First-principles data

DFT (LDA) gives BaSb2O6 (P-31m) a theoretical band gap of 2.94 eV. DFT (r2SCAN) gives Cd8SSe2Te5 (Pmm2) a formation energy of -0.62 eV per atom. DFT-PBEsol gives Mn₄Co₃Ni (I4/mmm) a wavenumber of the lowest-lying optical phonon at the Brillouin zone centre (negative if imaginary) of 197.3 cm-1. DFT (r2SCAN) predicts that Ba₃V₂O₆ (I4/mmm) has a density of states N(E) averaged over approximately EF ± 0.4 eV of 0.400 states/eV per atom and a spin polarisation in the vicinity of the Fermi level of 84.39 %. DFT (LDA) predicts that CsNa₂As (R3̄m) (remark: doubtful: it includes the strain energy of another functional's geometry) has a formation energy of -0.38 eV per atom. r²SCAN+D3(BJ) gives C₈H₄N₂S₂ (P2₁/c) (at 2 GPa) a hole effective mass (harmonic mean over directions) of 2.022 m₀. r²SCAN-L predicts that Pd₃Sn (Fm3̄m) has a V/N of 16.4 Å^3/atom. As measured, Pd3Sn (Pm-3m) has a volume of 15.61 Å³/atom (diffraction). r²SCAN+SOC predicts that Ag₃CuSe₂ (R32) (biaxially strained by -0.5% in the (112̄0) plane) has an energy difference ΔE with respect to the unstrained lattice of 0.278 meV per atom and an average in-plane stress (tensile positive) of -0.426 GPa.